DFT results

compound	symmetry	system	theory	remark	result	measured
W4Rh5Zn	#123	-	PET-MAD-S 1.6 (machine-learned potential)	-	compression modulus 248 GPa	-
α-CaB2H8	#70	-	DD-RSH-CAM	-	calculated widest gap in the density of states around E_F 8.276 eV; calculated E_LUMO − E_HOMO 8.276 eV	-
(110)-oriented SrCa2Au3 surface	#123	12.9 Å film	PET-MAD-S 1.6 (machine-learned potential)	-	surface energy 0.66 J m-2	-
SmN	Fm-3m	-	HSE06	-	total magnetic moment per atom 2.50 μ_B/atom	net moment = 0.0175 μB/atom (roughly, with spin and orbital parts nearly cancelling)
(10-10)-oriented K2HfH6 surface	#189	16.3 Å film	revTPSS	-	electron affinity (EA) 0.59 eV	-
(001)-oriented PtAu4Ag4 surface	#139	8.2 Å film	PBEsol	-	surface energy 1.25 J m-2	-
In2NP	#156	Si incorporated on the In sublattice (site 2 of 6), 1 in 18	r2SCAN	doubtful	substitution energy -1.19 eV	-
TaCuGe	Pnma	(001) surface, 11.1 Å film	HSE06	-	N(E) within ~0.2 eV of E_F 0.341 states/eV per atom	-